Computed values

When Ta$_5$Re$_2$Se$_2$ (space group I4/mmm, tetragonal) is calculated with rev-vdW-DF2, the average volume per atom is 18.0 A^3/atom.
When W$_4$Ni$_6$Pd$_5$ (space group Immm, orthorhombic) is calculated with r2SCAN meta-GGA, the average volume per atom is 13.3 A^3/atom.
When SrRhAl4 (space group Cmcm) is calculated with r2SCAN meta-GGA, the average volume per atom is 19.6 A^3/atom.
We ran r2SCAN meta-GGA on ThSi (space group Cmcm) and found that its average volume per atom is 24.4 A^3/atom. Experimentally, ThSi (Pnma) has a volume of 24.08 Å³/atom (diffraction).